{"compound": "Cd2SnSSe2", "space_group": "I4mm", "method": "PBEsol", "computed bandgap [eV]": 0.00}
{"compound": "AlBN2", "space_group": "P3m1", "system": "(10-10) biaxial strain, ε = -2.4%", "method": "HSE06", "computed bandgap [eV]": 5.66}
{"compound": "BN", "space_group": "F-43m", "system": "+1% biaxial strain in the (110) plane", "method": "GFN1-xTB (tight binding)", "computed bandgap [eV]": 9.46, "measured": "unstrained BN (zinc blende, F-43m): band gap 6.1 eV (indirect)"}
{"compound": "InGaN2", "space_group": "P3m1", "system": "(0001) biaxial strain, ε = -2%", "method": "HSE06@PBE", "computed bandgap [eV]": 1.37, "measured": "In0.5Ga0.5N (alloy, wurtzite, P63mc): band gap 1.75 eV (film, 295 K, optical absorption)"}
{"compound": "B2NP", "space_group": "Cm", "method": "r²SCAN+D3(BJ)", "computed bandgap [eV]": 0.00}
{"compound": "TiSiC2", "space_group": "P3m1", "system": "-1% axial strain in the [0001] direction", "method": "HSE06", "computed bandgap [eV]": 1.74}
{"compound": "AlAs", "method": "HSE06@PBE", "computed bandgap [eV]": 2.10, "measured": "band gap 2.15 eV (zinc blende, 300 K, indirect)"}
{"compound": "GeSi3", "space_group": "P3m1", "system": "(0001) biaxial strain, ε = -1.6%", "method": "AM05", "computed bandgap [eV]": 0.29}